Calculated properties

Os2TaAl in Fm-3m
functional: r2SCAN
volumetric mass density: 16.49 g/cm^3
decomposition energy (negative if stable): -185 meV per atom
atomisation energy per atom: 7.60 eV atom⁻¹
DOS at EF: 0.03 per eV per atom

DyPt2Ga in P63/mmc
functional: PBE
volumetric mass density: 13.61 g/cm^3
decomposition energy (negative if stable): -9 meV per atom
DOS at EF: 0.48 per eV per atom

AcSn2Br7 in Pm
functional: HSE06
theoretical Eg (direct): 3.02 eV

K2LiCrF6 in Fm-3m
functional: r2SCAN+rVV10
V/N: 12.2 Å³/atom

Zr3PdPt2Sn3 in P3m1
functional: PBE
volumetric mass density: 9.49 g/cm^3
decomposition energy (negative if stable): 0 meV per atom
atomisation energy per atom: 5.71 eV atom⁻¹

BC in C2/m
functional: HSE06
formation enthalpy: 0.18 eV atom⁻¹

rubidium tetrachloromanganate(II) (Rb2MnCl4) in I4/mmm
functional: r2SCAN+U fit to orders, Monte Carlo
T_N (fit to magnetic configurations): 44 K
experiment: Néel temperature 57 K (roughly, by neutron diffraction)

SrSiP2 in I-42d
functional: r2SCAN+rVV10
volumetric mass density: 3.25 g/cm^3
atomisation energy per atom: 4.30 eV atom⁻¹

Mn2Pd2Al in I4/mmm
functional: r2SCAN
formation enthalpy: -0.58 eV atom⁻¹

NaTh7 in Fm-3m
functional: r2SCAN+rVV10
formation enthalpy: 0.19 eV atom⁻¹

InGa2Al2Sb5 in C2
functional: HSE06
theoretical bandgap energy: 1.23 eV

KLi2AlF6 in P6322
functional: r2SCAN
net magnetic moment μ: 0.00 μB per atom

Mn4B3C in Amm2
functional: PBE
V/N: 8.2 Å³/atom

MoNi in Pmma
functional: r2SCAN
net magnetic moment μ: 0.00 μB per atom

Ag4MgSnTe4 in R-3m
functional: HSEsol
net magnetic moment μ: 0.00 μB per atom

SiOS in P212121
functional: HSE06
theoretical bandgap energy: 5.58 eV

BaHf(BO3)2 in R-3c
functional: HSE06
theoretical Eg (direct): 6.70 eV
volumetric mass density: 5.49 g/cm^3
decomposition energy (negative if stable): -35 meV per atom

OsSi in Pm-3m
functional: r2SCAN+rVV10
V/N: 12.6 Å³/atom
experiment: OsSi (P213): volume 13.22 Å³/atom (diffraction)

Cs3TlF4 in I4/mmm
functional: HSE06
theoretical Eg (direct): 5.38 eV

TaReRu2 in Fm-3m
functional: r2SCAN
V/N: 15.2 Å³/atom

BiAu3Se3 in R3c
functional: r2SCAN+D4
net magnetic moment μ: 0.00 μB per atom

Dy2B4O9 in P-1
functional: HSE06
volumetric mass density: 6.20 g/cm^3
decomposition energy (negative if stable): 30 meV per atom

YH3 in P63
functional: r2SCAN
volumetric mass density: 3.99 g/cm^3
decomposition energy (negative if stable): -73 meV per atom
atomisation energy per atom: 3.50 eV atom⁻¹
experiment: YH3 (hexagonal close-packed): density 3.946 g/cm³ (X-ray density)

Cs4KGdTe4 in I222
functional: PBE
formation enthalpy: -1.17 eV atom⁻¹